{"formula": "rutile (titanium dioxide)", "case": "Ta replacing Ti (Ta_Ti), 1 in every 8 substituted", "measured": "undoped TiO2 (rutile, P42/mnm): band gap 3.0 eV (direct)", "xc": "r2SCAN meta-GGA", "calculated maximum gap around the Fermi energy [eV]": 2.452, "calculated HOMO-LUMO gap [eV]": 0.000}
{"formula": "LiGeNbO5", "sg": "Pnma", "xc": "PBE0@PBE", "calculated maximum gap around the Fermi energy [eV]": 6.257, "calculated HOMO-LUMO gap [eV]": 6.257}
{"formula": "Hf3ZrO8", "sg": "P-42m", "case": "Ti replacing Hf (Ti_Hf) (site 2 of 2), 1 in every 6 substituted", "xc": "HSE06 hybrid DFT", "calculated maximum gap around the Fermi energy [eV]": 5.180, "calculated HOMO-LUMO gap [eV]": 5.180}
{"formula": "rock salt rubidium hydride", "sg": "Fm-3m", "case": "neutral vacant H site (Va_H), cell size N_atoms = 32", "measured": "undoped RbH (Fm-3m): band gap 4.91 eV (powder, optical transmission)", "xc": "HSE06@PBE", "calculated maximum gap around the Fermi energy [eV]": 2.612, "calculated HOMO-LUMO gap [eV]": 0.953, "net spin magnetisation per cell [Bohr magnetons]": 1, "maximum local spin moment [Bohr magnetons]": 0.015}
{"formula": "Ga3Al3As2Sb4", "sg": "P1", "case": "Si substituting for Sb (site 2 of 4), 1 in 8", "xc": "r2SCAN meta-GGA", "calculated maximum gap around the Fermi energy [eV]": 0.659, "calculated HOMO-LUMO gap [eV]": 0.000}
{"formula": "InGa3P4", "sg": "R3m", "case": "S replacing P (S_P) (site 1 of 4), doped with 6.25% sulfur", "xc": "DFT (PBE)", "calculated maximum gap around the Fermi energy [eV]": 0.481, "calculated HOMO-LUMO gap [eV]": 0.000}
{"formula": "HgMgS2", "sg": "P3m1", "case": "neutral Hg-on-Mg antisite, 36-atom cell", "xc": "HSEsol", "calculated maximum gap around the Fermi energy [eV]": 1.579, "calculated HOMO-LUMO gap [eV]": 1.579}
{"formula": "lonsdaleite silicon", "measured": "band gap 1.2 eV (4-layer polytype, optical transmission)", "xc": "optB86b-vdW", "calculated maximum gap around the Fermi energy [eV]": 0.436, "calculated HOMO-LUMO gap [eV]": 0.436}
{"formula": "PZT 50/50", "sg": "Pmm2", "xc": "PBEsol+U", "calculated maximum gap around the Fermi energy [eV]": 2.357, "calculated HOMO-LUMO gap [eV]": 2.357}
{"formula": "Hf2GeSiO8", "sg": "I-4", "case": "neutral antisite Si on the Hf sublattice (Si_Hf) (site 2 of 2), cell size N_atoms = 24", "xc": "revPBE", "calculated maximum gap around the Fermi energy [eV]": 2.788, "calculated HOMO-LUMO gap [eV]": 2.788}
{"formula": "alpha-gallium oxide", "case": "Cd replacing Ga (Cd_Ga), doped with 12.5% cadmium", "measured": "undoped Ga2O3 (α, corundum, R-3c): band gap 5.1 eV", "xc": "revPBE+D3(BJ)", "calculated maximum gap around the Fermi energy [eV]": 2.164, "calculated HOMO-LUMO gap [eV]": 0.000}
{"formula": "In2GaAlO6", "sg": "P-6m2", "case": "neutral Ga self-interstitial (Ga_i), cell size N_atoms = 30", "xc": "DFT (PBE)", "calculated maximum gap around the Fermi energy [eV]": 1.059, "calculated HOMO-LUMO gap [eV]": 0.000}
{"formula": "luzonite AlGa3As4", "sg": "P-43m", "measured": "Ga0.75Al0.25As (alloy, F-43m): band gap 1.81 eV (film, 300 K, direct, reflectivity)", "xc": "HSE06@PBE", "calculated maximum gap around the Fermi energy [eV]": 1.611, "calculated HOMO-LUMO gap [eV]": 1.611}
{"formula": "AlB5N6", "sg": "R3", "xc": "mBJ", "calculated maximum gap around the Fermi energy [eV]": 6.733, "calculated HOMO-LUMO gap [eV]": 6.733}
{"formula": "ScInN2", "sg": "P4/mmm", "xc": "HSE06 hybrid DFT", "calculated maximum gap around the Fermi energy [eV]": 1.666, "calculated HOMO-LUMO gap [eV]": 1.666}
{"formula": "zinc blende aluminum arsenide", "measured": "band gap 2.16 eV", "xc": "PBE+D3(BJ)", "calculated maximum gap around the Fermi energy [eV]": 1.502, "calculated HOMO-LUMO gap [eV]": 1.502}
{"formula": "Na6S5O", "sg": "P31m", "case": "neutral vacant S site (Va_S) (site 2 of 3), cell size N_atoms = 36", "xc": "DFT-LDA", "calculated maximum gap around the Fermi energy [eV]": 1.048, "calculated HOMO-LUMO gap [eV]": 1.048}
{"formula": "Sc2GeSiO7", "sg": "Cm", "case": "N replacing O (N_O) (site 3 of 5), doped with 7.14% nitrogen", "xc": "r2SCAN meta-GGA", "calculated maximum gap around the Fermi energy [eV]": 2.329, "calculated HOMO-LUMO gap [eV]": 1.460}
{"formula": "Cu2ZnGeTe4", "sg": "I-4", "case": "neutral Ge-on-Zn antisite, under +0.8% of biaxial strain in the (001) plane, 40-atom cell", "xc": "HSE06 hybrid DFT", "remark": "doubtful", "calculated maximum gap around the Fermi energy [eV]": 0.318, "calculated HOMO-LUMO gap [eV]": 0.318, "net spin magnetisation per cell [Bohr magnetons]": 0.000}
{"formula": "α-CdSO4", "sg": "Pmn21", "case": "In substituting for Cd, 1 in 4", "xc": "PBE+D3(BJ)", "calculated maximum gap around the Fermi energy [eV]": 1.664, "calculated HOMO-LUMO gap [eV]": 0.000}
{"formula": "Mg5ZnO6", "sg": "C2/m", "case": "N replacing O (N_O) (next to 5 Mg and 1 Zn), doped with 16.7% nitrogen", "xc": "LAK", "calculated maximum gap around the Fermi energy [eV]": 2.401, "calculated HOMO-LUMO gap [eV]": 0.000}
{"formula": "Al7GaP4As4", "sg": "Pmm2", "xc": "PBE0@PBE", "calculated maximum gap around the Fermi energy [eV]": 2.551, "calculated HOMO-LUMO gap [eV]": 2.551}
{"formula": "GaAlNP", "sg": "P3m1", "case": "at a (0001) biaxial strain of +0.8%", "xc": "HSE06 hybrid DFT", "remark": "doubtful: the run may have ended in a false, metastable or unconverged electronic or spin state", "calculated maximum gap around the Fermi energy [eV]": 0.240, "calculated HOMO-LUMO gap [eV]": 0.240}
{"formula": "In2GaAl2N5", "sg": "R3m", "case": "S replacing N (S_N) (next to 3 Ga and 1 In), 1 in every 15 substituted", "xc": "LAK", "calculated maximum gap around the Fermi energy [eV]": 1.279, "calculated HOMO-LUMO gap [eV]": 0.000}